First-principles data

| Crystal | Symmetry | Case | Functional | Computed band gap [eV] | measured |
|---|---|---|---|---|---|
| SnSi5C3Ge3 | P3m1 | -0.5% [0001] uniaxial strain | WC | 0.0 | - |
| BaTiO2S | Pm | - | GW (G₀W₀@PBEsol) | 3.4 | - |
| barium nickel vanadate (BaNi2V2O8) | R-3 | - | PW91 | 1.2 | - |
| AuAg9In2 | Cmmm | -0.8% uniaxial strain along [100] | DFT-PBE | 0.0 | - |
| C4Si | R-3m | - | DFT-r2SCAN | 1.3 | - |
| orthorhombic OsB2 | Pmmn | at 4 GPa | DFT-r2SCAN | 0.0 | OsB2 (Pmmn) at ambient pressure: band gap 0 eV (a metal, no gap) |
| Mg2TiSiO6 | R-3 | R-3 site ordering, fraction of unlike pairs = 0% | DFT-HSE06 | 5.3 | - |
| CoNiCu | P3m1 | - | DFT-r2SCAN | 0.0 | - |
| alpha-aluminium phosphate | - | - | HSE06@PBE | 7.7 | AlPO4 (phase not stated): optical gap 8.1 eV |
| ordered Hf0.25Zr0.25Ti0.5O2 | Pmm2 | - | PBEsol+U | 2.7 | - |
| beta-bismuth(III) oxide | - | - | DFT-HSE06 | 2.6 | band gap 2.58 eV (β, tetragonal) |
| ordered GeSe0.25S0.25Te0.5 | P2/m | - | HSEsol | 0.3 | - |
| Ba2LaIrO6 | Fm-3m | - | DFT-PBEsol | 0.0 | - |
| rutile germania | - | initial structure: rutile | GW (G₀W₀@PBEsol) | 3.1 | band gap 4.68 eV (rutile) |
| ordered LiCl0.5I0.5 | R-3m | -3.6% (10-10) biaxial strain, out-of-plane dimension fixed | GW (G₀W₀@PBE) | 5.1 | - |
| HfGeTi2O8 | P422 | at a pressure of 5 GPa | mBJ | 2.0 | - |
| Rb2PbO3 | Cmc21 | on the lattice of Cs2PbO3 | DFT-r2SCAN | 1.6 | - |
| Sr2TiRuO6 | P4/mmm | in the unit cell of Sr2HfRuO6 | DFT-PBEsol | 0.0 | - |
| ScNO4 | I41/amd | - | DFT-r2SCAN | 3.9 | - |
| ordered Sn0.5Ge0.5S0.5Se0.5 | Pm | +1.5% shear deformation between [010] and [100] | GW (G₀W₀@PBEsol) | 0.8 | - |
| Mg2GeSnN4 | Pc | +2% biaxial strain in the (001) plane, other dimensions held | DFT-PBE | 1.5 | - |
| rutile hafnia | P42/mnm | - | DFT-PBEsol | 3.8 | HfO2 (phase not stated): band gap 5.6 eV |
| AsGaY2N4 | Pm | - | DFT (LDA) | 0.7 | - |
| HfSnSi2O8 | I-4m2 | -1.5% (001) biaxial strain, out-of-plane dimension fixed | PBE0@PBE | 5.9 | - |
| willemite-II silicon nitride | - | at a pressure of 1.5 GPa | HSE06@PBE | 5.5 | Si3N4 (amorphous) at ambient pressure: band gap 5.0 eV (298 K) |
| CoPdNiSi6 | P3m1 | - | revTPSS | 0.0 | - |
| ordered In0.5Al0.5GaS3 | Cm | [010] axis strained by +1.5%, remaining dimensions unchanged | HSE06@PBE | 2.4 | - |
| In2GaP3 | P3m1 | +1% equibiaxial strain in (0001) | HSE06@PBE | 1.0 | - |
| K2Au4CdS4 | Ibam | - | HSE06@PBE | 2.9 | K2Au4CdS4 (orthorhombic): band gap 2.79 eV |
| lead indium niobate (Pb2InNbO6) | Amm2 | - | DFT-HSE06 | 4.0 | - |
| GaB2N2P | P3m1 | at 16 GPa | DFT-PBEsol | 0.4 | - |
| ordered W0.5Mo0.5O3 | Cmm2 | +1% [100] uniaxial strain | vdW-DF-C09 | 1.1 | - |